Calculated properties

HSE06 run on orthorhombic WIr2Co [#40] (remark: doubtful) finished: cell volume per atom = 13.7 Å^3/atom
HSE06 run on monoclinic Sn4GeSiC2 [#6] finished: calculated bandgap energy = 0.00 eV
PBEsol run on Ta3W13 [Amm2] finished: formation energy from the elements = -0.07 eV/atom
PBEsol run on tetragonal ZnMnGe [#129], at the lattice parameters of MgMnGe finished: DOS near E_F (about ±0.2 eV) = 0.512 states/eV per atom, spin polarization near E_F = -36.45 %, largest single-site spin moment (m_max) = 2.266 μ_B
PET-MAD-S 1.6 (machine-learned potential) run on monoclinic HfTi4N [#15], +3.6% biaxial strain parallel to (010), zero out-of-plane strain finished: strain-induced change in total energy = 36.38 meV per atom, mean biaxial stress (tension positive) = 9.562 GPa
HSE06 run on tetragonal GeSiO4 [#109], +1.5% isotropic strain within the (001) plane finished: calculated minimum direct energy gap = 5.108 eV
r2SCAN run on TiW [P42/mmc] finished: density ρ = 11.96 g/cm^3, average nearest-neighbour interatomic distance = 2.754 angstrom, lattice parameter a = 4.500 angstrom, lattice parameter c = 6.355 angstrom
r2SCAN run on rhombohedral Ti6CSb [#148] finished: formation energy from the elements = -0.49 eV/atom
r2SCAN run on rhombohedral CdIn2SiO6 [#146], R3 ordering, 38% unlike pairs finished: energy difference ΔE with respect to the R-3 ordered configuration = 8.387 meV per atom
PBEsol run on rhombohedral YRu [#166] finished: cell volume per atom = 19.6 Å^3/atom
HSE06+D3 run on triclinic C16H8N2 [#2], pressure: 4 GPa finished: cell volume per atom = 8.7 Å^3/atom; vs measured: C16H8N2 (P-1) at ambient pressure: volume = 10.40 Å³/atom (293 K, diffraction)
r2SCAN run on Ru9Ni [P-6m2], -3.6% biaxial strain in the (0001) plane finished: strain-induced change in total energy = 84.42 meV per atom, mean biaxial stress (tension positive) = -29.97 GPa